DFT results

Within MACE-MPA-0 (machine-learned potential), NbZrHf2O8 (Pmm2, No. 25) (remark: without LO-TO splitting) is found to have a highest optical phonon frequency at Γ of 672 cm⁻¹. Within GW (G₀W₀@PBE), CdF2 (P3121) is found to have a calculated minimum direct energy gap of 4.343 eV. As measured, CdF2 (Fm-3m) has a smallest direct gap of 8.7 eV.